DFT results

Crystal	Symmetry	System	measured	Functional	Mean atomic volume [Å³/atom]
Zn$_{3}$Mg$_{3}$S$_{5}$Se	P3m1	-	-	r2SCAN	21.7
VHfN$_{2}$	P$\bar{6}$m2	-	-	LDA	9.7
rock-salt InAs	-	-	InAs (F-43m): volume = 27.79 Å³/atom (diffraction)	GFN1-xTB (tight binding)	19.5
TaHfVC$_{3}$	P3m1	-	-	PBE	11.0
In$_{3}$GaSc$_{2}$N$_{6}$	Cm	(100)-plane biaxial strain: -3%	-	PBEsol	11.4
rutile GeO$_{2}$	P4$_{2}$/mnm	-	volume = 9.23 Å³/atom (diffraction)	PBEsol	9.7
GaB$_{3}$N$_{2}$As$_{2}$	Amm2	-	-	PBEsol	11.2
Hg	P6/mmm	-0.8% axial strain in the [0001] direction	unstrained Hg (P21/c): volume = 45.13 Å³/atom (diffraction)	PET-MAD-S 1.6 (machine-learned potential)	27.1